DFT-HSE06 run on Ag2V3S6Te (P-62m) (remark: doubtful: it includes the strain energy of another functional's geometry) finished: heat of formation = -0.82 eV/atom
DFT (LDA) run on Mg2MnSe3 (Imm2) (remark: not the ground state; doubtful: it includes the strain energy of another functional's geometry) finished: heat of formation = -0.83 eV/atom
DFT-PBEsol run on (100) Cs3AgF4 surface (Immm), 8.1 Å film finished: specific surface energy = 0.23 J m-2
r²SCAN+D4 run on ordered Ga0.75Al0.25Se0.625S0.375 (P3m1) finished: calculated max. energy gap near EF = 1.341 eV, calculated HOMO-LUMO gap = 1.341 eV
r²SCAN+D3(BJ) run on ZrTiI5Br (Cm) finished: DOS within ~0.4 eV of EF = 0.322 states/eV per atom, spin polarisation of the electronic states near the Fermi level = 48.54 %, alloy formation enthalpy from the Amm2 parent compounds Zr2I5Br and Ti2I5Br = -11.61 meV per atom
DFT-r2SCAN run on Y8Si3Te4Se (R-3m), neutral Y vacancy (next to 3 Si and 3 Te), 32-atom cell finished: DOS within ~0.4 eV of EF = 0.281 states/eV per atom
rVV10 run on LiOsCl6 (C2/m), neutral H in an interstitial position, 32-atom cell (remark: doubtful) finished: total spin moment per cell = 0.068 μ_B, largest on-site spin moment = 1.565 μ_B
DFT-HSE06 run on CdHgOSe (Pca21), (100) surface, 13.4 Å film finished: conduction band minimum below the vacuum level = 4.93 eV
DFT-PBEsol run on HfSiC2 (P-4m2), P incorporated on the Si sublattice, 1 in 8 finished: energy of substitution = 0.89 eV
DFT-r2SCAN run on CaMg6Zn6 (P6/mmm) finished: unit-cell edge length a = 5.386 Å, unit-cell edge length c = 9.632 Å
DFT-HSE06 run on (110) Ti4MoIr5 surface (P4/mmm), 6.1 Å film finished: calculated electronic band gap = 0.00 eV
SevenNet-0 (machine-learned potential) run on ZrFeNi4 (F-43m), Pt incorporated on the Ni sublattice, 1 in 16 finished: energy of substitution = -0.47 eV
optPBE-vdW run on Rh3Al (P4/mbm), neutral Rh vacancy (13-fold site), 32-atom cell, Al-rich (remark: doubtful: it includes the strain energy of another functional's geometry) finished: formation energy E_f = 0.98 eV
PBEsol+DMFT run on PbBi3Fe3TiO12 (P1), neutral O vacancy (site 10 of 12), 40-atom cell (remark: not the ground state) finished: largest long-lived d-shell local moment in the paramagnetic state = 4.727 μ_B, largest instantaneous d-shell moment m_inst = 4.753 μ_B
PET-OMat-S (machine-learned potential) run on Pb4CdS5 (I4) finished: C44 = 14.99 GPa, Hill-averaged Poisson ratio = 0.307, longitudinal wave velocity of the polycrystalline aggregate = 3.233 km/s, polycrystalline transverse sound velocity = 1.707 km/s, elastic-constant Debye temperature TD = 191.7 K
BEEF-vdW run on SrLa2Ni9 (R-3m), neutral Ni vacancy (site 2 of 3), 36-atom cell finished: largest on-site spin moment = 0.007 μ_B
rVV10 run on NbV3O10 (Pm) finished: heat of formation = -2.53 eV/atom
DFT-r2SCAN run on (010) Pb4SnSe4Te surface (Cm), 6.5 Å film finished: calculated smallest direct gap = 0.862 eV [measured: bulk Pb4SnSe4Te (alloy, Fm-3m): band gap = 0.14 eV (300 K, handbook value)]
r²SCAN+rVV10 run on Cr3C (Pnma), (001) surface, 6.7 Å film finished: E_vac − EF = 4.62 eV
DFT-HSE06 run on ordered Cd0.75Zn0.25S0.25Te0.75 (Amm2), neutral Zn-on-S antisite defect, 32-atom cell finished: calculated max. energy gap near EF = 0.852 eV, calculated HOMO-LUMO gap = 0.852 eV
DFT-PBEsol run on M-YTaO4 (C2/c), Sn substituting for Ta, 1 in 4 finished: total spin moment per cell = 1 μ_B, largest on-site spin moment = 0.208 μ_B
PET-MAD-S 1.6 (machine-learned potential) run on Ti2CSb (P63/mmc) (remark: without LO-TO splitting) finished: maximum zone-center phonon frequency (no LO-TO splitting) = 573 1/cm
DFT-HSE06 run on MgHg2Zn2Se5 (I-4m2), Be substituting for Mg, 1 in 5 finished: energy of substitution = 1.13 eV
PBE0-1/3 run on AgNCO (P21/m), Br incorporated on the C sublattice, 1 in 8 finished: calculated HOMO-LUMO gap = 2.831 eV, total spin moment per cell = 1 μ_B, largest on-site spin moment = 0.430 μ_B
DFT-HSE06 run on AgCuAl2Se4 (Amm2) finished: heat of formation = -0.76 eV/atom
PET-MAD-S 1.6 (machine-learned potential) run on KNaTc2Cl12 (R-3m) (remark: doubtful: the cell and its end members may not have kept one structure) finished: alloy formation enthalpy from the R-3m parent compounds KTcCl6 and NaTcCl6 = -13.36 meV per atom
rVV10 run on ordered As2Sb2Te0.5Se2.5 (P2/m) finished: mean interatomic distance between tellurium and its 6 nearest neighbouring atoms = 3.156 Å, mean interatomic distance between selenium and its 6 nearest neighbouring atoms = 3.092 Å
DFT (LDA) run on V2Sn3Te10 (C2/m) (remark: doubtful: the smearing may have much effect on the result) finished: spin polarisation of the electronic states near the Fermi level = 5.41 %, largest on-site spin moment = 0.245 μ_B
DFT-r2SCAN run on (001) Ir5Rh4 surface (Immm), 11.4 Å film finished: DOS within ~0.2 eV of EF = 1.142 states/eV per atom
r²SCAN+SOC run on Ti2NbIn (Cmcm) finished: DOS within ~0.2 eV of EF = 0.950 states/eV per atom
MS1 run on La2GaAl7 (P-4m2), neutral Al vacancy (site 2 of 5), 30-atom cell, from the pure elements (remark: doubtful: it includes the strain energy of another functional's geometry) finished: formation energy E_f = 0.63 eV
DFT-HSE06 run on (100) ordered Cd0.2Hg0.4Zn0.4Se surface (Imm2), 4.2 Å film finished: mean nearest-neighbor separation = 2.480 Å, film thickness measured between the outermost atomic centers = 2.796 Å, minimum nearest-neighbour distance = 2.378 Å